Q: What does HSE06 hybrid DFT give for SnS (space group P63/mmc)?
A: The computed band gap is 0.0 eV.
In experiments on SnS (orthorhombic (GeS-type, Pnma)), the band gap is 1.16 eV (single crystal, 20 K, x-polarised optical absorption).

Q: What does DFT (PBEsol) give for ScInN2 (space group P4/mmm)?
A: The bulk modulus B_0 is 194 GPa.

Q: What does GFN1-xTB (tight binding) give for Ga4P2AsSb (space group Cm) (+1.5% shear strain between [100] and [010])?
A: The strain-induced change in total energy is 0.413 meV per atom and the σ_shear is 0.364 GPa.

Q: What does DFT (PBE) give for GePb2Sn (space group No. 156) (external pressure of 3 GPa)?
A: The near-Fermi-level density of states (DOS, window half-width ≈ 0.2 eV) is 0.383 states/eV per atom.

Q: What does DFT (PBEsol) give for wurtzite InSb (space group P63mc)?
A: The E_form is -0.1 eV/atom.
When InSb (F-43m) is measured, the formation enthalpy is -7.44 kcal/mol, or -0.161 eV/atom (298 K).

Task: estimate the DFT (PBEsol) result for CsI6RbTe (space group No. 216) (uniaxial strain ∥ [001]: +4.5%) (remark: doubtful).
Answer: harmonic mean of the directional hole effective masses 0.695 m0

Q: What does MACE-MPA-0 (machine-learned potential) give for trinickel aluminide (space group No. 225) (external pressure of 6 GPa)?
A: The lowest optical-branch frequency at the BZ center (negative for an imaginary mode) is 191.6 cm^-1.

Q: What does PBE+D3(BJ) give for rhombohedral moly disulfide (+2.25% (0001) biaxial strain)?
A: The lowest optical-branch frequency at the BZ center (negative for an imaginary mode) is 279.9 cm^-1.